Simulation summary

| Crystal | Space group | System | Functional | Remark | Result | observed |
|---|---|---|---|---|---|---|
| cubic Ta4CoRh | F-43m | - | SevenNet-l3i5 (machine-learned potential) | not the ground state | cell volume per atom 17 Å3/atom | - |
| rhombohedral RbLaSe2 | R-3m | on the lattice of RbLaS2 | PBEsol+D3 | - | compression modulus 53 GPa | - |
| tetragonal Sc5CoGa4 | P4/mmm | -3% biaxial strain in the (001) plane | PBEsol | - | a 3.106 Å; unit-cell parameter c 17.84 Å; density 5.431 g/cm³; mean distance to the closest neighbouring atom 2.806 Å; d_min(Ga–first shell) 2.861 Å; d_max from Ga to its first coordination shell 3.709 Å | - |
| rhombohedral Hf3Zr3PtLi | R3 | - | HSE12s+SOC | - | density of states within about 0.2 eV of the Fermi energy 0.879 states/eV per atom | - |
| tetragonal Cr5B3 | I4/mcm | -1.5% biaxial strain in the (001) plane | PBEsol | - | cell volume per atom 9 Å3/atom | unstrained Cr5B3 (I4/mcm): volume = 9.18 Å³/atom (diffraction) |
| La3Cu4In4 | I-43m | - | LDA | - | density of states within about 0.4 eV of the Fermi energy 0.559 states/eV per atom | - |
| tetragonal PbZn4Se2Te3 | I-4m2 | - | PET-OMat-S (machine-learned potential) | - | formation energy -0.5 eV per atom | - |
| orthorhombic CaLaAlSn | Amm2 | on the lattice of CaLaGaSn | r²SCAN | - | density of states within about 0.2 eV of the Fermi energy 0.485 states/eV per atom; mean Fermi speed 3.287 10⁵ m/s; VRH shear modulus G 30.66 GPa; polycrystalline Young's modulus (Hill) 77.51 GPa; VRH Poisson's ratio 0.264; polycrystalline longitudinal sound velocity 4.570 km/s | - |
| monoclinic EuNi2In2 | C2/m | - | PBEsol | - | compression modulus 77 GPa | - |
| tetragonal Re3Pt12Cu | P4/mmm | - | r²SCAN-L | - | density of states within about 0.4 eV of the Fermi energy 1.160 states/eV per atom | - |
| tetragonal Au3Mg4 | I4/mmm | +2.4% biaxial strain in the (110) plane | rMS-RPBEl | - | calculated bandgap energy 0.0 eV | - |
| Al4B3P7 | Imm2 | on the lattice of Al4B3As7 | PET-OMat-S (machine-learned potential) | - | compression modulus 55 GPa | - |
| Tl2Se5 | C2/m | - | PET-MAD-S 1.6 (machine-learned potential) | - | cell volume per atom 28 Å3/atom | - |
| monoclinic Ta2SnO6 | C2/c | -3% biaxial strain in the (010) plane | HSE06 | - | calculated Eg (direct) 2.987 eV; hole effective mass (harmonic mean over directions) 0.989 mₑ; strain energy 16.04 meV/atom; average in-plane stress (tensile positive) -6.732 GPa | - |
| kotulskite (PdTe) | - | - | LDA | - | formation energy -0.4 eV per atom | formation enthalpy = -0.195 eV/atom (298 K) |
| orthorhombic Ba2SrY3Ag3Sn3 | Imm2 | +2% biaxial strain in the (100) plane | HSE06 | - | density of states within about 0.4 eV of the Fermi energy 0.447 states/eV per atom; strain energy 5.146 meV/atom; average in-plane stress (tensile positive) 1.356 GPa | - |
| hexagonal FeNiP | P-62m | - | TPSS | - | cell volume per atom 11 Å3/atom | - |
| monoclinic Sr2ZnGeN | P2_1/m | - | r²SCAN | - | Debye temperature from elastic wave velocities 287.1 K | - |
| AgZn2GaS4 | C2 | - | N12-SX | - | calculated bandgap energy 2.5 eV | - |
| TlPdF3 | Pm-3m | - | r²SCAN+rVV10 | - | cell volume per atom 15 Å3/atom | - |
| trigonal Ga2TeSe | P-3m1 | P-3m1 order with 0% unlike pairs | r²SCAN0 | doubtful: it includes the strain energy of another functional's geometry | ΔE relative to the P63mc configuration 0.506 meV/atom | - |
| monoclinic C4H6O2 | P2_1/c | - | HSE06+D3 | - | a 8.207 Å; cell length b 10.13 Å; unit-cell parameter c 10.01 Å; density 1.377 g/cm³; mean distance to the closest neighbouring atom 1.130 Å; ∠(a, c) of the conventional cell 93.94 deg | a = 3.806, b = 10.484, c = 11.629 Å (single crystal, 123 K, single-crystal X-ray diffraction, on the paper's own axes) |
| tetragonal Ti3Ga2 | P4/mbm | - | LDA | - | density of states within about 0.2 eV of the Fermi energy 1.218 states/eV per atom; VRH shear modulus G 65.32 GPa; polycrystalline Young's modulus (Hill) 169.4 GPa; elastic constant C11 242.6 GPa; elastic constant C12 64.18 GPa; elastic constant C13 126.9 GPa | - |
| hexagonal LuF3 | P6_3/mmc | - | LDA | - | calculated bandgap energy 7.1 eV | - |